DFT results

Mg3ZnO4 in R-3m, (11-20) surface, 6.0 Å film by rigid-ion Morse (force field) -> surface energy γ 1.98 J m⁻²
HfSe2, sheet by DFT (PBE) -> electron affinity (EA) 4.94 eV
GaIn2Sb3 in P3m1, tin substituting for gallium (Sn_Ga), 1 in 4 by r2SCAN meta-GGA -> electronic DOS in a window of about ±0.4 eV centered on the Fermi energy 0.124 states/eV per atom
GeSi3 in P3m1 by HSE06@PBE -> calculated minimum direct band gap 1.289 eV
MgO3Si(100) slab in C2/m, 10.3 Å film by DFT (PBEsol) -> calculated band-gap energy 3.18 eV [observed: bulk MgO3Si (enstatite, Pbca): band gap = 8.8 eV (300 K, normal-incidence specular reflectance)]
AlGaIn2O6 in R3 by MACE-MPA-0+D3(BJ) (machine-learned potential) -> K0 174 GPa
Al3As4Ga3P2 in Cm by PET-MAD-S 1.6 (machine-learned potential) -> Voigt–Reuss–Hill shear modulus 42.59 GPa, E_VRH 106.3 GPa, Voigt-Reuss-Hill Poisson ratio ν_VRH 0.247, calculated Vickers hardness (empirical relation) 6.432 GPa
zabuyelite (Li2CO3) in C2/c, neutral O vacancy (3-fold site), 36-atom cell by DFT (PBE) -> average displacement of first-nearest-neighbor atoms away from the defect site -0.241 angstrom, maximum change in position of a host atom 0.241 angstrom
BaSr3Cu2O6 in C2 by DFT (PBEsol) -> cell parameter a 5.337 angstrom, cell parameter along the b axis 12.61 angstrom, unit-cell edge length c 5.337 angstrom, angle between the a and c axes of the conventional cell 96.01 deg
H4Li2Pt in I4/mmm, neutral vacant lithium site (Va_Li), 28-atom cell, from the pure elements by LAK (remark: doubtful: it includes the strain energy of another functional's geometry) -> ΔEf 3.77 eV
AlIn3N2P2 in R3m by DFT-LDA -> enthalpy of formation -0.19 eV atom⁻¹
S2Se2SnV in C2/m, sheet, 1 layer by vdW-DF2 -> net spin moment 0.16 μ_B/atom
Mg3STe2(11-20) slab in P-3m1, 8.0 Å film by HSE06 hybrid DFT -> calculated minimum direct band gap 1.874 eV
CuZn in R-3m, (10-10) surface, 4.5 Å film by DFT (PBEsol) (remark: doubtful) -> electronic DOS in a window of about ±0.2 eV centered on the Fermi energy 0.365 states/eV per atom
As2Te3 in C2/m, sheet, 2 layers by DFT-LDA -> electron affinity (EA) 4.45 eV
MoNb(010) slab in Cmmm, 13.8 Å film by AM05 -> work function Φ 4.09 eV
MoSe2 in P21/m by SevenNet-0+D3(BJ) (machine-learned potential) (remark: doubtful) -> enthalpy of formation -0.73 eV atom⁻¹ [observed: MoSe2 (P63/mmc): formation enthalpy = -234.2 kJ/mol (powder, 298.15 K, fluorine-combustion calorimetry)]
Co3Ga12Ir in Amm2 by DFT (PBEsol) -> mean interatomic distance between cobalt and its 8 nearest neighbouring atoms 2.406 angstrom
cubic diamond (C), (110) face, 3.8 Å film, hydrogen-capped by BLYP -> ionization potential 3.93 eV
S4SnZr in P2/m by PBE+D3(BJ) -> cell parameter a 5.763 angstrom, cell parameter along the b axis 3.640 angstrom, unit-cell edge length c 6.395 angstrom
GeSb2Se2Te2 in R3m, neutral antimony-on-tellurium antisite (Sb_Te) (6-fold site), 28-atom cell, from the pure elements by SevenNet-0 (machine-learned potential) (remark: doubtful: it includes the strain energy of another functional's geometry) -> ΔEf -0.46 eV
RhPt in P4/mmm, (110) surface, 9.6 Å film by DFT (PBEsol) -> work function Φ 5.52 eV
INbSe8Ta in I422 by DFT (PBEsol) -> mass per unit volume 6.039 g/cm^3, mean nearest-neighbour distance 2.522 angstrom, cell parameter a 9.435 angstrom, unit-cell edge length c 12.76 angstrom, mean interatomic distance between tantalum and its 8 nearest neighbouring atoms 2.647 angstrom, mean interatomic distance between niobium and its 8 nearest neighbouring atoms 2.647 angstrom
tetragonal BaF4Sn, sheet, 2 layers by PBE+D3(BJ) -> energy of cleavage 0.27 J m⁻²